Computed values

With optB88-vdW, we obtain for cesium tin(IV) iodide [Fm-3m] a cell volume per atom of 44.0 A^3/atom. In experiments on it, the volume is 43.67 Å³/atom (293 K, diffraction).
Calculations on xenotime YPO4 [I41/amd] with SCAN yield a cell volume per atom of 11.9 A^3/atom. When YPO4 (I41/amd) is measured, the volume is 11.94 Å³/atom (diffraction).
With r²SCAN, we obtain for Pd3Gd [Pm-3m] a cell volume per atom of 17.4 A^3/atom. As measured, it has a volume of 16.98 Å³/atom (diffraction).
Calculations on monoclinic gallium telluride with PBE yield a cell volume per atom of 34.4 A^3/atom. In the lab, it shows a volume of 29.94 Å³/atom (diffraction).
With HSE06, we obtain for sodium metasilicate [Cmc21] a cell volume per atom of 12.9 A^3/atom. When it is measured, the volume is 12.58 Å³/atom (diffraction).
With LDA, we obtain for rubidium dihydrogen phosphate [I-42d] a cell volume per atom of 12.2 A^3/atom. Experimentally, RbH2PO4 (Fdd2) has a volume of 13.04 Å³/atom (diffraction).
Calculations on β-lithium aluminide [Fd-3m] with PET-MAD (a learned potential that was trained on r²SCAN), at its own relaxed structure and not DFT's yield a cell volume per atom of 15.9 A^3/atom.
With r²SCAN+D4, we obtain for lead(II) oxide [P4/nmm] a cell volume per atom of 20.3 A^3/atom. Experiment gives it a volume of 19.65 Å³/atom (30 K, diffraction).
Calculations on zirconium triiodide [Pmmn] with revTPSS (remark: it relaxed far from the starting structure) yield a cell volume per atom of 58.6 A^3/atom. Experiment gives ZrI3 (P63/mcm) a volume of 37.78 Å³/atom (diffraction).
With PBEsol, we obtain for stephanite (Ag5SbS4) a cell volume per atom of 19.8 A^3/atom. Experiment gives Ag5SbS4 (Cmc21) a volume of 21.06 Å³/atom (diffraction).
Calculations on Laves phase Bi2Rb with AM05 yield a cell volume per atom of 36.1 A^3/atom.
With r²SCAN, we obtain for Cu2ZnSnS4 [I-4] a cell volume per atom of 19.8 A^3/atom. In the lab, it shows a volume of 20.02 Å³/atom (293 K, diffraction).
Calculations on α-beryllium bromide with PBE yield a cell volume per atom of 35.9 A^3/atom. Experimentally, BeBr2 (Ibam) has a volume of 26.77 Å³/atom (diffraction).
Calculations on W5B21 [P63/m] with B3LYP yield a cell volume per atom of 8.6 A^3/atom.
Calculations on CsGeB3O7 [Pna21] with r²SCAN yield a cell volume per atom of 13.8 A^3/atom. As measured, it has a volume of 13.69 Å³/atom (293 K, diffraction).
With revPBE+D3, we obtain for cubic Laves phase V2Hf a cell volume per atom of 15.4 A^3/atom. In the lab, it shows a volume of 16.97 Å³/atom (diffraction).
With PBE0, we obtain for full-Heusler SnHfNi2 [Fm-3m] a cell volume per atom of 15.1 A^3/atom. In the lab, it shows a volume of 15.19 Å³/atom (diffraction).
Calculations on zircon-type LuPO4 [I41/amd] with HSE06 yield a cell volume per atom of 11.6 A^3/atom. Experimentally, it has a volume of 11.44 Å³/atom (298 K, diffraction).
With PBEsol, we obtain for Bi2Ga4O9 [Pbam] a cell volume per atom of 13.0 A^3/atom. Experimentally, it has a volume of 12.27 Å³/atom (293 K, diffraction).
With rVV10, we obtain for Cs2CuNbSe4 [Fddd] a cell volume per atom of 33.5 A^3/atom. As measured, it has a volume of 33.39 Å³/atom (293 K, diffraction).
Calculations on perovskite praseodymium scandate with MS2 yield a cell volume per atom of 13.0 A^3/atom. As measured, it has a volume of 13.01 Å³/atom (298 K, diffraction).
With r²SCAN, we obtain for Bi2PbS4 [Pnma] a cell volume per atom of 26.1 A^3/atom. As measured, it has a volume of 25.19 Å³/atom (diffraction).
Calculations on livingstonite (HgSb4S8) with B3LYP (remark: it relaxed far from the starting structure) yield a cell volume per atom of 33.3 A^3/atom. Experiment gives HgSb4S8 (C2/c) a volume of 24.23 Å³/atom (diffraction).
With BLYP, we obtain for β-magnesium molybdate a cell volume per atom of 14.2 A^3/atom. When it is measured, the volume is 13.23 Å³/atom (293 K, diffraction).